Simulation summary

Formula  Symmetry  System  experimental value  Method  Remark  Theoretical E_gap [eV]
Al2 Lu1 O6 Y1  P-3m1  +1.2% uniaxial strain along [0001]  -  HSE06@PBE  -  5.42
ordered Mg₀.₅Zn₀.₅O  Pm  +2% biaxial strain in the (010) plane, other dimensions held  Mg0.5Zn0.5O (alloy, P63mc): band gap = 4.5 eV (film)  HSE06@PBE  -  3.37
W3MoGe2Si6  C2/m  -2% biaxial strain in the (100) plane  -  r2SCAN  -  0.00
TaTe2  R-3m  +3% uniaxial strain along [11-20]  unstrained TaTe2 (C2/m): band gap = 0 eV (metallic, no gap)  PBE+D3(BJ)  -  0.00
Mo1 Se1 Te1  P-6m2  +2.4% biaxial strain in the (0001) plane  -  GW (G0W0 from LDA)  doubtful  0.51
Ga2 In1 P3  I-4m2  +4.5% shear strain between [100] and [001]  -  PBEsol  -  1.00
Bi1 Li1 Nb2 O6  P4/mmm  -  -  PBE  -  0.00
Si3GeSn2  Imm2  -  -  HSE06  -  0.79
marcasite-type iron diphosphide  Pnnm  +4.5% biaxial strain in the (001) plane, other dimensions held  unstrained FeP2 (Pnnm): band gap = 0.37 eV  HSE06  -  1.71
Mn2Co2PdNi3  Pmm2  -  -  PBEsol  -  0.00
ordered W₀.₅Mo₀.₅S₀.₅Te₁.₅  P3m1  -  -  HSE06@PBE  -  0.85
tungstia (WO₃)  Pm-3m  +1.2% uniaxial strain along [111]  WO3 (P21/c): band gap = 2.8 eV (n-type)  GW (G0W0 from PBEsol)  -  1.14
ordered Cd₀.₂₅Zn₀.₅Hg₀.₂₅Se₀.₅Te₀.₅  Cmm2  +6.75% shear strain between [010] and [100]  -  HSE06@PBE  -  0.86
O5 Sb1 Ta1  I4mm  -  -  r2SCAN  doubtful: two programs disagree under PBEsol  2.51
Ba1 Hf2 O6 Pb1  Pmm2  +2.4% uniaxial strain along [001]  -  PBE  -  3.67
RbAuSe  Cmcm  -  -  GW (G0W0 from PBE)  -  2.87